Calculated properties

When Ca₃CdSe₄ (calcium cadmium selenide) (Pm3̄m) is calculated with r2SCAN+rVV10, the bulk modulus is 57 GPa.
We ran PBEsol on the Ni-Pd-Cu compound NiPd₃Cu₂ (P4/mmm) and found that its bulk modulus is 193 GPa.
We ran r²SCAN on VMn3C (P4/mmm) and found that its bulk modulus is 125 GPa.
When La5GdTh8Pu (P3m1) is calculated with r²SCAN, the bulk modulus is 37 GPa.
When the Co-Ga-Al compound CoGa₄Al (I4/mcm) is calculated with r²SCAN, the bulk modulus is 101 GPa.
When Sc₃CrN (scandium chromium nitride) (P1̄) is calculated with PBEsol, the bulk modulus is 82 GPa.
When the Zr-Ta-Co compound ZrTaCo₂ (P2₁/m) is calculated with PBEsol, the bulk modulus is 191 GPa.
When Tl₂BeSnTe₄ (thallium beryllium tin telluride) (I4̄2m) is calculated with r2SCAN+rVV10, the bulk modulus is 29 GPa.
When the Ru-Hg-Sn compound RuHg₃Sn (R3̄m) is calculated with r2SCAN+rVV10, the bulk modulus is 90 GPa.
When CuAu-ordered CuInS2 (P-4m2) is calculated with r²SCAN, the bulk modulus is 74 GPa. In experiments on CuInS2 (I-42d), the bulk modulus is 75 GPa.
We ran r²SCAN on La₂TiO₅ (lanthanum titanium oxide) (Cmc2₁) and found that its bulk modulus is 88 GPa.
When ZrAgNS (Pmmn) is calculated with r²SCAN, the bulk modulus is 108 GPa.
When SrP (strontium phosphide) (P6̄2m) is calculated with r2SCAN+rVV10, the bulk modulus is 50 GPa.
When Fe₃Mn₃Si₂P (P6̄2m) is calculated with r²SCAN, the bulk modulus is 183 GPa.
When Mg₄V₃O₇ (magnesium vanadium oxide) (I4/mmm) is calculated with r2SCAN+U, the bulk modulus is 176 GPa.
When Ra₄CsB₃N₆ (Im3̄m) is calculated with r²SCAN, the bulk modulus is 59 GPa.
When LiCuVO4 (Imma) is calculated with r²SCAN, the bulk modulus is 103 GPa.
When magnesium metasilicate (C2/m) is calculated with r²SCAN, the bulk modulus is 144 GPa. When MgSiO3 (enstatite, orthorhombic pyroxene) is measured, the bulk modulus is 107.8 GPa (298 K, adiabatic, isotropic average).
When K₃TeO₃I (P3) is calculated with r²SCAN, the bulk modulus is 9 GPa.
When CuSiF6 (P-1) is calculated with r2SCAN+U, the bulk modulus is 43 GPa.
When SrCaFeP₂O₈ (P1̄) is calculated with r2SCAN+U, the bulk modulus is 83 GPa.
We ran r²SCAN on Si₂O₃F₂ (P321) and found that its bulk modulus is 15 GPa.
When the Co-Pd-Zn compound Co₂PdZn₂ (P4/nmm) is calculated with r²SCAN, the bulk modulus is 150 GPa.
We ran r²SCAN on VCr₂As₃ (vanadium chromium arsenide) (P6₃/mcm) and found that its bulk modulus is 106 GPa.